First-principles data

HSE06 predicts that ScAlB2O6 (C2/c, #15) has a calculated band gap of 6.44 eV.
HSE06 with spin-orbit coupling gives Ba3IrBr3 (Pm-3m, #221) a calculated band gap of 1.10 eV.
r2SCAN+U predicts that SrPb3Mn4O4(BO3)4 (Pm, #6) has a calculated band gap of 1.14 eV.
HSE06 predicts that Mg2GeTeBr4 (R-3m, #166) has a calculated band gap of 0.51 eV.
r2SCAN+rVV10 gives MnTlP (P4/nmm, #129) a calculated band gap of 0.00 eV.
HSE06 predicts that BeTe (beryllium telluride) (F-43m, #216) has a calculated band gap of 2.70 eV. Experiment gives BeTe (F-43m) a band gap of 2.8 eV (indirect).
HSE06 predicts that Ba4CdS5 (I4/m, #87) has a calculated band gap of 2.94 eV.
r2SCANh predicts that cubic perovskite SrFeO3 (Pm-3m) has a calculated band gap of 0.00 eV. Measurements on SrFeO3 (Pm-3m) find a band gap of 0.0 eV (film, ellipsometry).